Simulation summary

| Crystal | Symmetry | measured | Method | Net magnetic moment [μB per atom] |
|---|---|---|---|---|
| kagome Fe3Sn2 | R-3m | net moment = 1.18 μB/atom (roughly, at 5 K) | LDA | 1.1 |